{"compound": "ordered GeI₁.₂₅Br₀.₇₅", "space_group": "Cm", "method": "HSE06", "calculated electronic band gap [eV]": 2.58}
{"compound": "Cs₂AgGaCl₆", "space_group": "Fm3̄m", "method": "GW (G0W0@r²SCAN)", "calculated electronic band gap [eV]": 2.99}
{"compound": "Li₇TaO₆", "space_group": "R3", "system": "-2.4% uniaxial strain along [0001]", "method": "HSE06", "calculated electronic band gap [eV]": 6.08}
{"compound": "Y3ZnAl2", "space_group": "P4/mmm", "system": "on the lattice of Sc3ZnAl2", "method": "AM05", "calculated electronic band gap [eV]": 0.00}
{"compound": "CsSnAlF₆", "space_group": "P1", "method": "HSE06", "calculated electronic band gap [eV]": 5.67}
{"compound": "MgSc₂ZrO", "space_group": "P4/mmm", "method": "HISS", "calculated electronic band gap [eV]": 0.00}
{"compound": "MgAt₂", "space_group": "P4₂/nmc", "method": "HSEsol", "calculated electronic band gap [eV]": 2.96}
{"compound": "K₃NaS₄O₁₀", "space_group": "Pm", "method": "HSE06", "calculated electronic band gap [eV]": 4.66}
{"compound": "SnSiC", "space_group": "P3̄m1", "method": "revTPSS", "calculated electronic band gap [eV]": 0.00}
{"compound": "indium monosulfide", "space_group": "R3m", "method": "HSE06+D3(BJ)", "calculated electronic band gap [eV]": 1.70, "measured": "InS (Pnnm): band gap = 1.9 eV (single crystal, 300 K, optical measurements)"}
{"compound": "BaYAuTe3", "space_group": "Cmcm", "method": "HSE06", "calculated electronic band gap [eV]": 1.23}
{"compound": "Zr₄AgZn", "space_group": "P4/mmm", "method": "HSE06", "calculated electronic band gap [eV]": 0.00}
{"compound": "Au5InSb", "space_group": "P4/mmm", "method": "PBEsol", "calculated electronic band gap [eV]": 0.00}
{"compound": "Ca₂ZnO₂Br₂", "space_group": "C2/m", "method": "r²SCAN+D3(BJ)-ATM", "calculated electronic band gap [eV]": 4.39}
{"compound": "potassium aluminate", "space_group": "P3̄m1", "method": "LDA", "calculated electronic band gap [eV]": 4.52}
{"compound": "ordered ZrBr₂.₅Cl₀.₅", "space_group": "Amm2", "method": "r²SCAN+D3(BJ)", "calculated electronic band gap [eV]": 0.40}
{"compound": "ScCuSn", "space_group": "P6₃mc", "method": "r2SCAN", "calculated electronic band gap [eV]": 0.00}
{"compound": "InSnSb", "space_group": "P6₃mc", "system": "+1.2% uniaxial strain along [0001]", "method": "HSEsol+SOC", "calculated electronic band gap [eV]": 0.00}
{"compound": "Sr₂Mn₂OSe₂F₂", "space_group": "I4/mmm", "method": "HISS", "calculated electronic band gap [eV]": 3.50}
{"compound": "CaMgAu₂", "space_group": "P4/mmm", "system": "+1.2% shear strain between [100] and [001]", "method": "HSE06", "calculated electronic band gap [eV]": 0.00}
{"compound": "HfZr2TiO8", "space_group": "Pm", "method": "HISS", "calculated electronic band gap [eV]": 5.90}
{"compound": "MgCdZn₂O₄", "space_group": "P4̄2m", "method": "LDA", "calculated electronic band gap [eV]": 0.80}
{"compound": "Fe₂Cu₃", "space_group": "I4/mmm", "method": "r2SCAN", "calculated electronic band gap [eV]": 0.00}
{"compound": "dinickel boride", "space_group": "I4/mcm", "system": "-1.2% uniaxial strain along [001]", "method": "HSE06", "calculated electronic band gap [eV]": 0.00, "measured": "unstrained Ni2B (I4/mcm): band gap = 0 eV (metallic, no gap)"}